monoclinic AlGaS3 in #8 by PET-OMAD-S (machine-learned potential) => volume per atom 19 Å3/atom
rhombohedral BiSbSe2S in #160 by DFT-LDA => effective mass of electrons 0.34 m₀
monoclinic Ga4Al2Tl6S3Se9 in #8 by PBE+D3(BJ) => volume per atom 27 Å3/atom
monoclinic BiSbSeTe2 in #6, isolated sheet, 1 monolayer by HSE06@PBE => calculated direct gap E_g,dir 1.301 eV
tetragonal GeSi5N8 in #82, bismuth dopant on a silicon site (site 2 of 2), on 1 of 10 sublattice sites by HSE (remark: doubtful) => net spin magnetisation per cell 0.996 Bohr magnetons
delta1-molybdenum mononitride, (11-20) facet, 8.6 Å thin film by PW91 => calculated bandgap 0.0 eV; vs experiment: bulk MoN (P63mc): band gap = 0 eV (a metal, no gap)
tetragonal TiHfSr2O6 in #87 by PBE+U (remark: doubtful) => m_h* (harmonic average over directions) 1.825 m₀
TaNb2N3 in P-6m2, Ru substituting for Nb, 1 in 8 by PET-OMat-S (machine-learned potential) => energy of substitution 3.5 eV
α-zinc chloride by GGA-PBE => a-axis lattice constant 5.768 Å, unit cell dimension c 10.10 Å, density 2.694 g/cm^3, mean nearest-neighbor separation 2.298 Å, closest atom–atom distance 2.298 Å; vs experiment: a = 5.398, c = 10.33 Å (powder, X-ray diffraction), density = 2.91 g/cm³ (α)
FePtNi6 in P4/mmm, neutral Ni vacancy (next to 4 Fe and 8 Ni), 32-atom cell, from the pure elements by TPSS (remark: doubtful: it includes the strain energy of another functional's geometry) => defect formation enthalpy ΔH_f 2.1 eV
orthorhombic ZrBaGe2 in #31 by GGA-PBEsol (remark: doubtful: it includes the strain energy of another functional's geometry) => enthalpy of formation -0.6 eV per atom
hexagonal ScMg2 in #194, silver dopant on a magnesium site, on 1 of 16 sublattice sites by PET-MAD-S 1.6 (machine-learned potential) => energy of substitution 0.0 eV